First-principles data

Fe₂CoNi₃ (space group No. 65), (010) facet, thickness t = 20.9 Å by DFT-HSE06 -> workfunction 4.44 eV
Lu₅Tl₃ (space group No. 193), neutral V_Lu (8-fold site), 32-atom supercell, Tl-rich conditions by DFT-HSE06 (remark: doubtful: it includes the strain energy of another functional's geometry) -> formation energy E_f 1.85 eV
TiIrCoAl (space group P4mm), (110) surface, 4.3 Å film by HSE03 -> calculated bandgap energy 0.00 eV
Ca₂Pt₇GaSi₃ (space group No. 119) by DFT-PBEsol -> average DOS within approximately ±0.4 eV of the Fermi level 0.281 states/eV per atom
SrCaSn (space group No. 216), (110) facet, thickness t = 16.3 Å by DFT-PBEsol -> EA 2.88 eV
Pt₃Ag (space group No. 166), (112̄0) facet, thickness t = 8.3 Å by DFT-HSE06 -> average DOS within approximately ±0.2 eV of the Fermi level 0.610 states/eV per atom
RaGa₂Br₆ (space group No. 146), two-dimensional structure, 1 monolayer by rVV10 -> EA 3.93 eV
Ti₂TaMo₃ (space group No. 99), (110) facet, thickness t = 8.9 Å by DFT-PBEsol -> average DOS within approximately ±0.2 eV of the Fermi level 1.014 states/eV per atom
Cs2NaLiTe2 (space group P-4m2), I substituting for Te, 1 in 8 by DFT-HSE06 -> calculated width of the largest electronic gap close to EF 2.771 eV, calculated energy separation between the highest filled and lowest empty states 0.000 eV
Ge₂BiSb₃Te₈ (space group No. 6) by r2SCANh -> calculated bandgap energy 0.78 eV
GaAl₃N₂As₂ (space group No. 156), P_As (next to 4 Al), 1 of 8 replaced by DFT-r2SCAN -> average DOS within approximately ±0.4 eV of the Fermi level 0.091 states/eV per atom
titanium(II) telluride (space group No. 129), neutral Ti_Te, 32 atoms per supercell by rVV10 -> average DOS within approximately ±0.4 eV of the Fermi level 0.830 states/eV per atom
praseodymium oxytelluride (space group No. 139), (101) facet, thickness t = 7.6 Å by DFT-PBEsol -> calculated bandgap energy 0.00 eV [measured: Pr2O2Te (I4/mmm): optical gap 2.6 eV (roughly, at an unstated temperature, from a diffuse-reflectance Tauc plot, on a powder)]
Ca₂ZnO₃ (space group No. 36), (100) facet, thickness t = 11.2 Å by HSE12s -> calculated bandgap energy 3.34 eV
Co₄Pt₅Zn (space group No. 123), (110) facet, thickness t = 7.6 Å by DFT-HSE06 (remark: doubtful: it includes the strain energy of another functional's geometry) -> surface formation energy 1.80 J/m²
HfWSi (space group Pnma), Mo substituting for W, 12.5% Mo by DFT-HSE06 -> average DOS within approximately ±0.4 eV of the Fermi level 0.308 states/eV per atom
Mn2VS4 (space group C2/m) by SevenNet-l3i5 (machine-learned potential) -> volume 17.2 Å^3/atom
rubidium hexatitanate (space group No. 12), neutral V_Ti (site 1 of 3), relative to the pure elements, supercell of 42 atoms by DFT (LDA) (remark: doubtful: it includes the strain energy of another functional's geometry) -> formation energy E_f 13.67 eV
Mg₆STeSe₄ (space group No. 12) by DFT-PBEsol -> volume 20.7 Å^3/atom
Ba₅V₅O₁₄ (space group No. 164), C_O (2-fold site), 1 of 14 replaced by DFT-PBEsol -> average DOS within approximately ±0.4 eV of the Fermi level 0.334 states/eV per atom, spin polarisation of the electronic states near the Fermi level 60.78 %, cell spin magnetic moment 3 μ_B, maximum atom-resolved spin moment 1.092 μ_B
LiSrBi (space group No. 129), (100) facet, thickness t = 9.6 Å by MVS -> valence band maximum below the vacuum level 3.50 eV
Al₇As₃Sb₄ (space group No. 160), neutral Sb_As (site 2 of 3), relative to the pure elements, supercell of 42 atoms by MACE-MPA-0 (machine-learned potential) -> formation energy E_f 0.53 eV
Zn3As2O8 (space group P-1) by DFT-r2SCAN -> harmonic mean of the directional hole effective masses 1.693 m₀, median energy of optical excitations 10.11 eV
BaAg₂VS₄ (space group No. 23) by PBEsol+DMFT -> highest long-lived on-site d-electron moment in the paramagnetic (PM) phase 1.280 μ_B, largest instantaneous d-shell magnetic moment 2.009 μ_B, QP mass enhancement 2.188
antiperovskite Ca3SnO (space group Pm-3m), Cl substituting for O, 1 in 7 by DFT-HSE06 -> calculated width of the largest electronic gap close to EF 0.365 eV, calculated energy separation between the highest filled and lowest empty states 0.000 eV
SrCa4Mg (space group P4/mmm) by DFT-r2SCAN -> volume 41.4 Å^3/atom
CrIn₂Se₄ (space group No. 74) by DFT-PBEsol -> a-axis length 7.786 Å, lattice parameter b 8.060 Å, c-axis lattice parameter 10.97 Å, density 5.766 g/cc, nearest-neighbor distance averaged over all atoms 2.584 Å, average distance from Se to its 4 nearest neighbors 2.653 Å
Tl₂ZrCl₄Br₂ (space group No. 12) by WC -> harmonic mean of the directional hole effective masses 1.413 m₀, GH 3.79 GPa, aggregate Young's modulus Y (VRH) 10.44 GPa, Hill-averaged Poisson ratio 0.376, longitudinal sound speed in the polycrystalline material 1.939 km s⁻¹
ordered Mg₀.₅Cd₀.₅S (space group No. 115) by DFT-PBEsol -> volume 23.6 Å^3/atom
V₄PS₈ (space group No. 216) by PBEsol+DMFT -> highest long-lived on-site d-electron moment in the paramagnetic (PM) phase 0.566 μ_B, largest instantaneous d-shell magnetic moment 1.869 μ_B
Y₄Pd₂Ag (space group No. 166), (101̄1) facet, thickness t = 12.6 Å by PET-OMat-S (machine-learned potential) -> surface formation energy 0.89 J/m²
YSc3Al2N6 (space group P-3m1) by BEEF-vdW -> calculated width of the largest electronic gap close to EF 0.448 eV, calculated energy separation between the highest filled and lowest empty states 0.448 eV